formula  space group  case  theory  remark  result  experiment
C₆PbSn₅  P3m1  -  PET-MAD-S 1.6 (machine-learned potential)  -  stiffness matrix element C44 68.71 GPa; Hill-averaged Poisson ratio 0.227; speed of sound (longitudinal, polycrystalline) 5.570 km s⁻¹; shear sound speed (polycrystalline) 3.312 km s⁻¹; Debye characteristic temperature from elastic data 429.3 K  -
Co₃GaGeMn₃  P4mm  ε_[001] = +1%, uniaxial  GGA-PBEsol  -  calculated bandgap 0.00 eV  -
O₄SiTi  Cmmm  -  revPBE  -  V/N 9.6 A^3/atom  -
AsIn₅P₄  Cm  -  GGA-PBEsol  -  formation enthalpy -0.20 eV/atom  -
AlInN₂  P4/mmm  -  PET-OMat-S (machine-learned potential)  -  bulk elastic modulus 187 GPa  -
Mn2ZnS3  Immm  +4.5% uniaxial strain along [001], other dimensions held  HSEsol  not the ground state  magnetization M 1.67 μB per atom  -
RuCoPtSi6  P3m1  -  PET-OMat-S (machine-learned potential)  -  G_VRH 38.55 GPa; modulus of elasticity (Hill average) 106.9 GPa; stiffness matrix element C11 203.6 GPa; stiffness matrix element C12 115.3 GPa; stiffness matrix element C13 144.1 GPa; stiffness matrix element C33 198.4 GPa  -
Ba₅P₄  Pnma  ε_[001] = -0.8%, uniaxial  GGA-PBEsol  -  cell parameter a 8.303 Å; lattice parameter b 16.45 Å; lattice parameter c 8.311 Å; mass density 4.743 g/cc; ⟨dNN⟩ 2.982 Å; minimum distance from Ba to its nearest neighbors 3.162 Å  Ba5P4 (Pnma): a = 8.33, b = 16.503, c = 8.405 Å (diffraction, on the paper's own axes)
GeHfO₈Zr₂  Amm2  under 3 GPa pressure  PBE0@PBE  -  calculated bandgap 5.03 eV  -
InN₄Sc₃  R3̄m  -  GGA-PBEsol  -  calculated lowest direct bandgap 1.603 eV  -
CSi  P3m1  -  DFT-LDA  -  formation enthalpy -0.27 eV/atom  CSi (phase not stated): formation enthalpy -15 kcal/mol (298 K)
CdGeMgO₆Si  R3  -  mBJ  -  orientationally averaged effective hole mass (harmonic average) 2.165 m_0  -
Cd₅HgSe₅Te  P3m1  -  PET-OMat-S (machine-learned potential)  without LO-TO splitting  highest Γ-point phonon frequency 180 cm-1  -
Cd5S4Se  R3m  -  PBE+D3  -  orientationally averaged effective hole mass (harmonic average) 0.322 m_0  -
HfO₈Si₃  C2/m  lattice parameters set to GeSi₃O₈ values  PBE0  -  calculated bandgap 6.25 eV  -
BaSrRu2O6  Imm2  -  rev-vdW-DF2  doubtful: it includes the strain energy of another functional's geometry  formation enthalpy -1.98 eV/atom  -
Al₂PSb  R3̄m  -  GGA-PBEsol  -  V/N 19.3 A^3/atom  -
Ge₃N₈Si₃  P6̄  -  GGA-PBE  -  cell parameter a 7.915 Å; lattice parameter c 3.026 Å; mass density 4.189 g/cc; ⟨dNN⟩ 1.781 Å  -
CaAl2S4  Fd-3m  -  HSE06@PBE  -  calculated lowest direct bandgap 3.624 eV  CaAl2S4 (Fddd): band gap 4.83 eV (single crystal, 13 K, optical absorption)
ThGeO4  I41/a  -0.75% biaxial strain in the (001) plane  r²SCAN  -  out-of-plane strain normal to (001) 0.776 %  -
HfN₂W  P6̄m2  ε_[0001] = -0.8%, uniaxial  WC  -  calculated bandgap 0.00 eV  -
AsGa₂P  Pmn2₁  biaxially strained by -1% in the (001) plane  GGA-PBEsol  -  orientationally averaged effective hole mass (harmonic average) 0.152 m_0; energy relative to the unstrained structure 1.760 meV/atom; avg. in-plane stress (+ = tension) -1.328 GPa  -
Se₆TiZr₂  P3̄m1  -  DFT-LDA  doubtful: it includes the strain energy of another functional's geometry  formation enthalpy -1.03 eV/atom  -
AgCuTi₂  P4mm  biaxially strained by +1.5% in the (001) plane  GGA-PBE  -  out-of-plane strain normal to (001) -1.856 %  -